DFT results

According to PBE, YIn2N3 (P-3m1) (on the lattice of YSc2N3) (remark: without LO-TO splitting) has a highest zone-center phonon frequency of 605 cm-1. According to r2SCAN+D3(BJ), MgSnAs2 (R3m) (-0.75% uniaxial strain along [11-20]) (remark: doubtful) has a density of states within about 0.2 eV of the Fermi level of 0.032 states/eV per atom. At the HSE06 level, WMoS4 (P-6m2) shows a theoretical band gap of 1.4 eV. Measurements on WMoS4 (alloy, P63/mmc) find a band gap of 1.4 eV (photoluminescence at ambient conditions). According to MACE-MPA-0 (machine-learned potential), Co3Ag3Sb2 (P4mm) has a volume of 17 Å³/atom.